Computed values

| crystal | space group | theory | remark | calculated least direct gap [eV] | experimental value |
|---|---|---|---|---|---|
| NbO(PO4) | P4/n | r2SCAN | - | 4.03 | - |
| Ag3PSe4 | Pmn21 | HSE06 | - | 1.54 | - |
| BaSn2IF5 | Pmma | HSE06 | - | 3.32 | - |
| BaCu2Te2 | Pnma | HSE06 | - | 1.23 | - |
| Be4Al5B11O28 | P1 | r2SCAN | - | 7.64 | - |
| rhombohedral perovskite LaCuO3 | - | r2SCAN | - | 0.90 | - |
| CaY2O4 | Fd-3m | r2SCAN | - | 4.91 | - |
| DyThAsS2 | Pnma | HSE06 | 4f levels left out | 0.29 | - |
| Ca4Bi2Te | Cc | HSE06 | - | 1.63 | - |
| HoAsO4 | I41/amd | HSE06 | 4f levels left out | 6.27 | - |
| CsAu(IO3)4 | P-1 | HSE06 | - | 3.18 | CsAu(IO3)4 (C2): band gap = 2.6 eV |
| Cs2PO3 | C2/m | HSE06 | - | 5.29 | - |